MgPtZnIn (F-43m, No. 216) by DFT (PBEsol) → lowest q = 0 optical phonon frequency ν_opt (minus sign if imaginary) 75.58 1/cm
Be2Mg2SeTe3 (R3m, No. 160) by r2SCAN meta-GGA → lowest q = 0 optical phonon frequency ν_opt (minus sign if imaginary) 31.44 1/cm, mean electronic dielectric constant ε_∞ 5.677, mean long-wavelength refractive index 2.383, birefringence (n_e − n_o) -0.040
HgBe4S5 (I-4m2, No. 119), -1% uniaxial strain along [110] by vdW-DF-cx → calculated energy gap 1.99 eV
NbVC (P4/nmm) by optB86b-vdW → volume 12.2 Å³/atom
FePdPt2 (P4/mmm, No. 123), +0.75% uniaxial strain along [110] by PET-OMat-S (machine-learned potential) (remark: without LO-TO splitting) → highest Γ-point phonon frequency 205 1/cm
In4Ga3Sb2As5 (R3m, No. 160) by DFT (PBEsol) → B_0 55 GPa
inverse Heusler Mn2RuSn (F-43m, No. 216), -1.5% biaxial strain in the (111) plane by HSE06 hybrid DFT (remark: without LO-TO splitting) → highest Γ-point phonon frequency 253 1/cm
NaBiF4 (P4/mmm, No. 123) by r2SCAN meta-GGA → formation energy per atom -2.77 eV per atom
ZrWS2Te2 (P3m1, No. 156) by DFT-LDA → volume 22.3 Å³/atom
Nb6As5P (P-62m) by MACE-MPA-0 (machine-learned potential) → isotropic shear modulus μ (Hill approximation) 105.8 GPa, Hill Young's modulus E_H 261.4 GPa, single-crystal elastic constant C11 240.3 GPa, single-crystal elastic constant C12 80.96 GPa, single-crystal elastic constant C13 122.4 GPa, single-crystal elastic constant C33 418.5 GPa
CaMg3Se4 (Cm, No. 8), -3.6% uniaxial strain along [010] by vdW-DF-cx → volume 28.5 Å³/atom
Sc2HfIr2 (P-3m1, No. 164) by MACE-MPA-0 (machine-learned potential) (remark: without LO-TO splitting) → highest Γ-point phonon frequency 235 1/cm
ZrGaAl2 (I4/mmm, No. 139), at 20 GPa by HSE06 hybrid DFT (remark: without LO-TO splitting) → highest Γ-point phonon frequency 372 1/cm
NbCo2Zn (Fm-3m) by HSE06 hybrid DFT → total magnetic moment per atom 0.79 μB/atom
TiS2 (P6_3mc, No. 186), +1.6% biaxial strain in the (0001) plane by rVV10 → volume 20.4 Å³/atom; vs experiment: unstrained TiS2 (C2/m): volume = 39.12 Å³/atom (diffraction)
L10 MnPd (P4/mmm, No. 123), +2% uniaxial strain along [001] by v2-sregTM → calculated energy gap 0.00 eV
CoMo3 (Immm, No. 71), +0.5% uniaxial strain along [001] by SevenNet-l3i5 (machine-learned potential) → ΔE vs. the undeformed cell 0.137 meV per atom, uniaxial tensile stress (negative in compression) 0.586 GPa
Cr2Ge2STe3 (R3m) by r2SCAN meta-GGA → density ρ 5.958 g/cm3, average nearest-neighbor distance ⟨d_NN⟩ 2.805 angstrom, lattice parameter a 4.033 angstrom, cell parameter along the c axis 39.42 angstrom, mean radius of the first coordination shell around the chromium site 2.771 angstrom
half-Heusler HfRhAs by r2SCAN+rVV10 → volume 18.2 Å³/atom
MoN2 (P-6m2, No. 187), -3% biaxial strain in the (0001) plane by OFR2 → ΔE vs. the undeformed cell 37.41 meV per atom, mean in-plane stress σ_∥ (positive = tensile) -21.74 GPa
TaNbC (Cm) by PET-OMAD-S (machine-learned potential) → S-wave velocity of the polycrystalline material 3.245 km s⁻¹, Θ_D (elastic) 450.3 K
GaAl3As2BiSb (Cm, No. 8) by DFT (PBEsol) → formation energy per atom -0.16 eV per atom
Fr2PI3Br2 (Cm, No. 8) by DFT (PBEsol) → B_0 9 GPa
Pb4SSeTe2 (P3m1) by HSE03 → calculated energy gap 1.27 eV
SrCa2Zr3N6 (C2/m, No. 12) by PET-OMat-S (machine-learned potential) → S-wave velocity of the polycrystalline material 4.643 km s⁻¹, Θ_D (elastic) 635.6 K
WMo (Fd-3m, No. 227) by AM05 → density of states within about 0.2 eV of the Fermi energy 0.550 states/eV per atom, total energy with respect to the Cmmm structure -3.60 meV per atom
Ba3Zr2PbO9 (P-3m1), -0.75% biaxial strain in the (0001) plane by DFT (PBEsol) → ΔE vs. the undeformed cell 1.436 meV per atom, mean in-plane stress σ_∥ (positive = tensile) -2.071 GPa
Hf2SbS (R3m, No. 160) by DFT (PBEsol) → volume 19.6 Å³/atom
Ga2TeSe (R3m, No. 160), +3% biaxial strain in the (0001) plane, other dimensions held by HSE03 → calculated E_g (direct) 0.860 eV; vs experiment: GaTe0.5Se0.5 (alloy, monoclinic, C2/m): band gap = 1.8 eV (nanostructure, photoluminescence)
high-pressure clinoenstatite (MgSiO3) (C2/c, No. 15) by HSE06 hybrid DFT → calculated E_g (direct) 6.806 eV; vs experiment: MgSiO3 (enstatite, Pbca): band gap = 8.8 eV (300 K, normal-incidence specular reflectance)
W2TaAl3 (Cmmm, No. 65) by HSE06 hybrid DFT → calculated energy gap 0.00 eV
Ni6TaSb (Cmmm) by DFT-LDA → density of states within about 0.2 eV of the Fermi energy 0.524 states/eV per atom